PBEsol gives ordered Sc₀.₅In₀.₅N in P3m1, No. 156 (biaxial ε∥ = -1%, (0001) plane) an εs of 12.7.
PET-OMat-S (machine-learned potential) predicts that Ga₂InN₃ in P3m1, No. 156 has a shear modulus (VRH average) of 79.95 GPa, an aggregate Young's modulus Y (VRH) of 202.7 GPa, a C11 of 256.1 GPa, a C12 of 91.18 GPa, a C13 of 77.18 GPa and a C33 of 305.4 GPa.
r2SCAN gives As₃N₅ in Imm2, No. 44 a me* of 0.26 m_0.
HSE06@PBE predicts that Al₂GaAs₃ in I-4m2, No. 119 (biaxial ε∥ = -1%, (001) plane) has a calculated band-gap energy of 1.89 eV.
LDA predicts that orthorhombic GeTe (remark: doubtful: the gap is so narrow that the bands may be crossed or inverted) has a calculated Eg^dir of 0.122 eV.
MACE-MPA-0 (machine-learned potential) predicts that L10 AuPd has a relative energy vs. R-3m ordering of -23.29 meV per atom.
PBEsol gives Cd₄S₂SeTe in P3m1, No. 156 (remark: doubtful) a C44 of 12.10 GPa, a VRH Poisson's ratio of 0.397, an isotropic aggregate VP of 3.546 km/s, a S-wave velocity of the polycrystalline material of 1.467 km/s and a Debye temperature ΘD from the average sound velocity of 163.1 K.
PBE gives Al6N5As in P3m1 a mean atomic volume of 12.7 Å^3/atom.
HSE06@PBE gives AlGaSe₃ in Cm, No. 8 a calculated Eg^dir of 1.659 eV.
PBEsol gives W₂NbCN₂ in P3m1, No. 156 (at a pressure of 4 GPa) a calculated band-gap energy of 0.00 eV.
PBEsol predicts that MoMgO₄ in Cmcm, No. 63 has a ρ of 3.898 g/cm^3, a mean nearest-neighbour distance of 1.813 angstrom, a unit-cell edge length a of 5.732 angstrom, a b-axis length of 8.617 angstrom, a unit-cell parameter c of 6.357 angstrom and a mean bond length between the Mo site and its 4 nearest neighbours of 1.772 angstrom.
GFN1-xTB (tight binding) gives WTiS₃Se in P3m1, No. 156 (biaxial ε∥ = +1.5%, (0001) plane) an electronic density of states near the Fermi level (within about 0.2 eV) of 0.431 states/eV per atom, an E_strain of 4.635 meV per atom and an average in-plane normal stress (+ tensile, − compressive) of 2.792 GPa.
r2SCAN+rVV10 gives FeCl₂ in R-3m, No. 166 a mean atomic volume of 20.6 Å^3/atom. Experimentally, FeCl2 (R-3m) has a volume of 21.91 Å³/atom (diffraction).
vdW-DF-C09 gives NiAs-type TiS (+3% [11-20] uniaxial strain) (remark: doubtful: the average over energy may be far from the value at the Fermi level itself, and can even change the other way) an electronic density of states near the Fermi level (within about 0.2 eV) of 0.564 states/eV per atom.
r2SCAN gives Ru5Ni in P-6m2 (on the lattice of Ru5Pt) an electronic density of states near the Fermi level (within about 0.2 eV) of 0.997 states/eV per atom.
PBE gives a 2D sheet of SnSe₂ (biaxially strained in plane by +1.5%) (remark: without LO-TO splitting) a maximum zone-center phonon frequency (no LO-TO splitting) of 243 1/cm.
PBE predicts that TiMgO₃ in P4mm, No. 99 has a calculated band-gap energy of 2.97 eV. When TiMgO3 (R-3) is measured, the band gap is 3.7 eV (298 K).
PBEsol predicts that GeSi₂C₃ in P3m1, No. 156 (remark: doubtful: it includes the strain energy of another functional's geometry) has a formation energy per atom of -0.04 eV per atom.
MACE-MPA-0 (machine-learned potential) predicts that B2 AlFe has a bulk modulus of 140 GPa. Experiment gives AlFe (Pm-3m) a bulk modulus of 150 GPa (B2).
PBE+U predicts that CrTl₂MgF₇ in Ima2, No. 46 has a formation energy per atom of -2.92 eV per atom.
SevenNet-l3i5 (machine-learned potential) gives Mg5Zn2S7 in Immm (remark: without LO-TO splitting) a maximum zone-center phonon frequency (no LO-TO splitting) of 316 1/cm.
PBEsol gives NbScO₄ in P-4m2, No. 115 (at a pressure of 9 GPa) (remark: without LO-TO splitting) a maximum zone-center phonon frequency (no LO-TO splitting) of 690 1/cm.
PBEsol gives NbC in P-6m2, No. 187 an orientationally averaged ρλ figure of merit of 6.970 10⁻¹⁶ Ω m², a product of resistivity and electron mean free path in the ab plane of 6.539 10⁻¹⁶ Ω m², a (ρλ)_c of 8.028 10⁻¹⁶ Ω m², a VRH Poisson's ratio of 0.336, an isotropic aggregate VP of 7.467 km/s and a S-wave velocity of the polycrystalline material of 3.709 km/s. Experimentally, NbC (Fm-3m) has a Poisson's ratio of 0.227.
GFN1-xTB (tight binding) predicts that ordered Ga₀.₈Al₀.₂P in R3m, No. 160 (+4.5% [11-20]/[1-100] shear strain) has an E_strain of 5.974 meV per atom and a shear component of the stress tensor of 1.913 GPa.
PBE+D3(BJ) gives CdSiN2 in P3m1 (at 3 GPa) a mean atomic volume of 11.9 Å^3/atom.
GFN1-xTB (tight binding) predicts that alpha-PbO2-type TiO₂ (biaxial ε∥ = +1%, (100) plane) has a calculated Eg^dir of 2.019 eV. When unstrained TiO2 (anatase, I41/amd) is measured, the smallest direct gap is 3.5 eV.
PBEsol gives Pd₄CaBaSb₄ in I4/mmm, No. 139 (cell parameters taken from BaCaPd₄As₄) an electronic density of states near the Fermi level (within about 0.2 eV) of 0.298 states/eV per atom.
PBEsol predicts that RuCoSi2 in P21 (-3% biaxial strain in the (001) plane) has a unit-cell edge length a of 4.423 angstrom, a b-axis length of 4.424 angstrom, a unit-cell parameter c of 4.718 angstrom, a ρ of 7.776 g/cm^3, a mean nearest-neighbour distance of 2.307 angstrom and a shortest bond length from Co to its first coordination sphere of 2.307 angstrom.
rVV10 predicts that MoVSTe₃ in P3m1, No. 156 (cell parameters taken from WMoSTe₃) has a mean nearest-neighbour distance of 2.648 angstrom and a mean bond length between the V site and its 6 nearest neighbours of 2.713 angstrom.
mBJ gives ZnMg₂O₃ in P-3m1, No. 164 (+2% [0001] uniaxial strain) a me* of 0.40 m_0.
SevenNet-0 (machine-learned potential) gives ZrHfPb₂O₆ in P4/mmm, No. 123 (remark: without LO-TO splitting) a maximum zone-center phonon frequency (no LO-TO splitting) of 737 1/cm.
PBE predicts that MoFeCdAl9 in P-6m2 has a mean atomic volume of 16.6 Å^3/atom.